MgHfIrZn (F$\bar{4}$3m) was studied in HSE06, where its atomic volume equals 16.6 Å3/atom.

WCo$_{2}$GeSi$_{2}$ (P4mm) was studied in LDA, where its atomic volume equals 11.8 Å3/atom.

Within LDA, chalcopyrite CuTlSe$_{2}$ (on the lattice of CuInSe2) is found to have a softest optical mode frequency at q = 0 (negative if unstable) of 34.43 cm^-1.

Within B1WC, InAuI$_{2}$ (C2/m) (-0.5% uniaxial strain along [100]) is found to have a calculated direct band gap of 1.855 eV.

ordered Cs$_{0.75}$Rb$_{0.25}$AsH (P1) was studied in PBEsol (remark: doubtful: it relaxed to a cell whose proportions differ from the given one's by over 8%), where its K$_{0}$ equals 12 GPa.

Within HSE06, NaBiTe2 (R3m) (on the lattice of InBiTe2) is found to have a calculated direct band gap of 1.877 eV.

Within r2SCAN, In2SnS (I-42d) is found to have a D$_{calc}$ of 5.085 g/cm³, a mean nearest-neighbour distance of 2.694 Å, a length of lattice vector a of 6.233 Å, a lattice constant c of 12.79 Å and an average S-site bond length (4 nearest neighbors) of 2.665 Å.

Au2CuPd2Sn (R3m) was studied in r2SCAN, where its atomic volume equals 17.3 Å3/atom.

zirconium(IV) sulfide (ZrS$_{2}$) (P6$_{3}$mc) (-1.5% biaxial strain in the (0001) plane) was studied in rev-vdW-DF2, where its softest optical mode frequency at q = 0 (negative if unstable) equals 22.94 cm^-1.

Within r2SCAN, Ti$_{2}$ZnN MAX phase (remark: without LO-TO splitting) is found to have a highest optical phonon frequency at Γ of 614 cm^-1.

RuIr$_{7}$ (Fm$\bar{3}$m) was studied in GFN1-xTB (tight binding), where its atomic volume equals 15.0 Å3/atom.

VTaNbC3 (Imm2) was studied in PBEsol, where its longitudinal acoustic velocity (polycrystalline average) equals 7.927 km s⁻¹, its S-wave velocity of the polycrystalline material equals 4.702 km s⁻¹ and its Debye temperature Θ$_{D}$ from the average sound velocity equals 712.0 K.

Within LDA, calcium squarate (CaC$_{4}$O$_{4}$) (I4$_{1}$/amd) is found to have a calculated direct band gap of 3.848 eV.

ordered Ga$_{0.75}$Al$_{0.25}$As$_{0.25}$Sb$_{0.75}$ (P3m1) was studied in PBEsol, where its elastic constant C$_{33}$ equals 120.5 GPa, its elastic constant C$_{44}$ equals 25.38 GPa, its polycrystalline Poisson's ratio ν (Hill average) equals 0.264, its Vickers hardness H$_{V}$ from an empirical formula equals 4.654 GPa, its longitudinal acoustic velocity (polycrystalline average) equals 4.316 km s⁻¹ and its S-wave velocity of the polycrystalline material equals 2.444 km s⁻¹.

Sr2PdGa3 (Pmm2) was studied in PBEsol (remark: doubtful: it relaxed to a cell whose proportions differ from the given one's by over 8%; without LO-TO splitting), where its highest optical phonon frequency at Γ equals 217 cm^-1.

Na$_{2}$BaSiSe$_{4}$ (I$\bar{4}$2m) was studied in mBEEF, where its hole eff. mass (directional harmonic avg.) equals 1.133 mₑ.

Mg$_{2}$CaBN$_{3}$ (P6$_{3}$/mmc) was studied in HSE12, where its softest optical mode frequency at q = 0 (negative if unstable) equals 48.81 cm^-1.

Within HSE06, BaAg2As4 (Fddd) is found to have an atomic volume of 25.5 Å3/atom.

Ta2MoAu (Fm-3m) was studied in EAM (force field) (remark: without LO-TO splitting), where its highest optical phonon frequency at Γ equals 150 cm^-1.

Within AM05, Cu$_{2}$HgSiSeTe$_{3}$ (Cm) (-1.2% uniaxial strain along [100]) is found to have an atomic volume of 26.7 Å3/atom.

Within TM, TaPd$_{2}$ (Immm) is found to have a mean density of states in a window of roughly ±0.2 eV centred on E$_{F}$ of 0.592 states/eV per atom, an average v$_{F}$ of 5.203 10⁵ m/s, an unscreened plasma energy averaged over polarisation directions of 5.540 eV and an orientation-averaged ρλ product of 9.215 10⁻¹⁶ Ω m².

ordered Al$_{0.25}$Ga$_{0.75}$P$_{0.5}$As$_{0.25}$Sb$_{0.25}$ (Pmm2) was studied in PET-MAD-S 1.6+D3(BJ) (machine-learned potential), where its atomic volume equals 22.5 Å3/atom.

ordered In$_{0.5}$Al$_{0.5}$P (R3m) (+3% biaxial strain in the (11-20) plane, other dimensions held) was studied in PBEsol, where its calculated energy gap equals 0.91 eV. As measured, In0.5Al0.5P (zincblende random alloy, F-43m) has a smallest direct gap of 2.6 eV (film, low-temperature optical absorption).

SnSi$_{5}$ (I$\bar{4}$m2) (+3% uniaxial strain along [001], other dimensions held) was studied in r2SCAN, where its calculated energy gap equals 0.48 eV.